Within HSE06@PBE, indium gallium aluminum arsenide (InGa2Al2As5) (Cm, monoclinic) is found to have a computed electronic band gap of 1.50 eV.
Within PBE0@PBE, bismuth(III) oxychloride (BiOCl) (Pnma, orthorhombic) is found to have a computed min. direct gap of 5.104 eV. In the lab, BiOCl (P4/nmm) shows a smallest direct gap of 3.5 eV (298 K, optical absorption).
Zr3HfSi3Ge (Pm, monoclinic) was studied in DFT-PBE, where its mean atomic volume equals 17.9 Å³/atom.
Within PET-MAD-S 1.6 (machine-learned potential), hexagonal tripotassium antimonide is found to have a mean atomic volume of 43.2 Å³/atom. In the lab, it shows a volume of 42.02 Å³/atom (diffraction).
the Au-Cd-Sn compound AuCdSn2 (P-3m1, trigonal) was studied in DFT (r2SCAN), where its D(E) averaged from about 0.2 eV below to about 0.2 eV above E_F equals 0.348 states/eV per atom.
cadmium nickel oxide (CdNi2O4) (I4_1/a, tetragonal) was studied in PET-OMat-S (machine-learned potential), where its bulk elastic modulus equals 128 GPa.
1T-titanium(IV) telluride (P-3m1, trigonal) was studied in DFT-PBEsol, where its mean atomic volume equals 25.4 Å³/atom. In experiments on TiTe2 (P-3m1), the volume is 26.76 Å³/atom (diffraction).
copper indium scandium oxide (Cu2InScO4) (P-3m1, trigonal) was studied in SevenNet-l3i5 (machine-learned potential), where its lowest ω_opt(Γ) (< 0 if imaginary) equals 45.09 cm⁻¹.
Ni3O4 (Fd-3m) (+1% biaxial strain in the (001) plane) was studied in PET-OMat-S (machine-learned potential), where its mean atomic volume equals 10.3 Å³/atom.
barium copper titanium oxide (BaCuTiO4) (I4mm, tetragonal) (at 8 GPa) was studied in DFT-PBEsol, where its lattice parameter a equals 3.667 Å, its length of lattice vector c equals 12.38 Å, its density ρ equals 6.238 g/cm3, its average nearest-neighbor distance equals 2.011 Å, its minimum distance from Ti to its nearest neighbors equals 2.004 Å and its longest Ti–X distance (X = first-shell neighbor) equals 2.004 Å.
Within r²SCAN+D3(BJ), In4SeS3 (P-3m1) (P-3m1 order with 17% unlike pairs) is found to have a mean atomic volume of 27.2 Å³/atom.
Within MACE-MPA-0 (machine-learned potential), Mg4As2Se (P-6m2, hexagonal) is found to have a C11 of 64.57 GPa, a C12 of 48.27 GPa, a C13 of 20.97 GPa, a C33 of 73.26 GPa and a C44 of -0.97 GPa.
Within PET-MAD-S 1.6 (machine-learned potential), ZrHfAs2P2 (Pm, monoclinic) (-1.2% uniaxial strain along [100]) is found to have an energy relative to the unstrained structure of 1.387 meV atom⁻¹ and a uniaxial tensile stress (negative in compression) of -2.074 GPa.
sodium metagermanate (Na2GeO3) (Cmc2_1, orthorhombic) (at 5 GPa) was studied in DFT (r2SCAN), where its longest Ge–X distance (X = first-shell neighbor) equals 1.819 Å and its relative change in volume ΔV/V_0 equals -6.742 %.
Within DFT-PBEsol, Mg2CdHg3O6 (R3) (-1% biaxial strain in the (0001) plane) is found to have a lattice parameter a of 5.921 Å, a length of lattice vector c of 17.70 Å, a density ρ of 7.958 g/cm3, an average nearest-neighbor distance of 2.057 Å, a minimum distance from Cd to its nearest neighbors of 2.134 Å and a longest Cd–X distance (X = first-shell neighbor) of 2.222 Å.
Within PET-OMat-S (machine-learned potential), NiPd (P-6m2) (remark: without LO-TO splitting) is found to have a highest Γ-point phonon frequency of 245 cm⁻¹.
lanthanum lutetium fluoride (LaLuF6) (P2/m, monoclinic) (+1.6% uniaxial strain along [010]) was studied in DFT-PBE, where its energy relative to the unstrained structure equals 0.943 meV atom⁻¹ and its uniaxial tensile stress (negative in compression) equals 1.572 GPa.
WCs4TeO6 (P3, trigonal) was studied in DFT (r2SCAN), where its computed min. direct gap equals 2.714 eV.
Within DFT (LDA), CoCu (R-3m) is found to have a D(E) averaged from about 0.2 eV below to about 0.2 eV above E_F of 1.107 states/eV per atom, an average v_F of 3.090 10⁵ m/s, a spin polarization near E_F of -62.30 % and a maximum atom-resolved spin moment of 1.407 μ_B.
the Ca-Mg-Bi compound CaMg2Bi2 (P-3m1, trigonal) (+1% biaxial strain in the (0001) plane) was studied in DFT-PBEsol (remark: without LO-TO splitting), where its highest Γ-point phonon frequency equals 231 cm⁻¹.
Within DFT (LDA), rock salt vanadium(IV) carbide (at 12 GPa) (remark: without LO-TO splitting) is found to have a highest Γ-point phonon frequency of 622 cm⁻¹.
Within PBE+U, barium iron oxide (Ba3Fe2O5) (Immm, orthorhombic) is found to have a ΔE_f of -2.37 eV per atom.
Ba2ZrPbO6 (Fm-3m) was studied in PET-OMat-S (machine-learned potential), where its mean atomic volume equals 15.7 Å³/atom.
α-SnO (P4/nmm) (started as P4/nmm) was studied in rev-vdW-DF2, where its ΔE_f equals -1.45 eV per atom. In the lab, it shows a formation enthalpy of -285 kJ/mol (298 K).